Computed values

[r2SCAN] tetragonal CuTi6Zn (P4/mmm, no. 123): maximum sphere-projected spin moment = 0.60 Bohr magnetons
[r2SCAN] cubic BiCu7O12 (Im-3, no. 204): maximum sphere-projected spin moment = 0.76 Bohr magnetons, min E(other magnetic orders) − min E(altermagnetic orders) = -66 meV per magnetic atom
[r²SCAN+rVV10] monoclinic Cl4Cs2F2Ta (C2/m, no. 12): maximum sphere-projected spin moment = 0.34 Bohr magnetons
[r²SCAN+U] Rb2CrF5 (Pnma): maximum sphere-projected spin moment = 2.37 Bohr magnetons, min E(other magnetic orders) − min E(altermagnetic orders) = -8.4 meV per magnetic atom
[r2SCAN] rhombohedral O6PdY3 (R-3, no. 148): maximum sphere-projected spin moment = 1.30 Bohr magnetons
[r2SCAN] trigonal BaO8P2Sb (P-3, no. 147): maximum sphere-projected spin moment = 0.19 Bohr magnetons
[r²SCAN+U] trigonal Ba3Fe2MnO8 (P-3m1, no. 164): maximum sphere-projected spin moment = 3.53 Bohr magnetons
[r2SCAN] tetragonal AuFe2La5 (I4/mcm, no. 140): maximum sphere-projected spin moment = 2.58 Bohr magnetons, splitting between spin-up and spin-down bands averaged over the top 1 eV of filled states = 0.061 eV, splitting between spin-up and spin-down bands averaged over the bottom 1 eV of empty states = 0.056 eV, maximum spin polarisation of the current = 8 %, min E(other magnetic orders) − min E(altermagnetic orders) = 27 meV per magnetic atom
[r²SCAN+rVV10] monoclinic CrSe5V (P2_1/m, no. 11): maximum sphere-projected spin moment = 2.69 Bohr magnetons
[r2SCAN] cubic GeIrMnRu (F-43m, no. 216): maximum sphere-projected spin moment = 3.68 Bohr magnetons
[r2SCAN] monoclinic CoSc4Te (P2_1/m, no. 11): maximum sphere-projected spin moment = 0.30 Bohr magnetons
[r²SCAN+U] monoclinic FeO4P (P2_1/c, no. 14): maximum sphere-projected spin moment = 3.90 Bohr magnetons, min E(other magnetic orders) − min E(altermagnetic orders) = -12 meV per magnetic atom; vs experimental value: FeO4P (Pnma): ordered moment = 4.15 μB (for Fe, at 2 K, by neutron diffraction, on a powder)
[r2SCAN] TaV2Ga (P4/mmm): maximum sphere-projected spin moment = 1.80 Bohr magnetons
[r2SCAN] trigonal As2TiV (P-3m1, no. 164): maximum sphere-projected spin moment = 1.85 Bohr magnetons
[r2SCAN] orthorhombic O3SrTc (Imma, no. 74): maximum sphere-projected spin moment = 1.49 Bohr magnetons, splitting between spin-up and spin-down bands averaged over the top 1 eV of filled states = 0.021 eV, splitting between spin-up and spin-down bands averaged over the bottom 1 eV of empty states = 0.017 eV, min E(other magnetic orders) − min E(altermagnetic orders) = 79 meV per magnetic atom; vs experimental value: O3SrTc (perovskite, Pnma): ordered moment = 1.9 μB (powder, for Tc, earlier experiment)
[r²SCAN+U] orthorhombic CoO6PdPt2 (Cmmm, no. 65): maximum sphere-projected spin moment = 2.66 Bohr magnetons
[r2SCAN] rhombohedral Ge2Rh4V (R-3m, no. 166): maximum sphere-projected spin moment = 1.13 Bohr magnetons
[r2SCAN] orthorhombic Co3Ga8Y3 (Immm, no. 71): maximum sphere-projected spin moment = 1.74 Bohr magnetons
[r2SCAN] CeCoGe3 (I4mm): maximum sphere-projected spin moment = 0.88 Bohr magnetons
[r2SCAN] tetragonal As2CaCoRh (I-4m2, no. 119): maximum sphere-projected spin moment = 1.43 Bohr magnetons
[r2SCAN] monoclinic Ag3Br2F6Ir (C2/m, no. 12): maximum sphere-projected spin moment = 0.71 Bohr magnetons
[r2SCAN] tetragonal CuF6V (I4/mmm, no. 139): maximum sphere-projected spin moment = 0.80 Bohr magnetons
[r²SCAN+U] monoclinic Fe3O14P4Sr (P2_1/c, no. 14): maximum sphere-projected spin moment = 3.50 Bohr magnetons, splitting between spin-up and spin-down bands averaged over the top 1 eV of filled states = 0.003 eV, splitting between spin-up and spin-down bands averaged over the bottom 1 eV of empty states = 0.005 eV, min E(other magnetic orders) − min E(altermagnetic orders) = 0.4 meV per magnetic atom
[r²SCAN+U] rhombohedral C2MgO6V (R-3, no. 148): maximum sphere-projected spin moment = 2.31 Bohr magnetons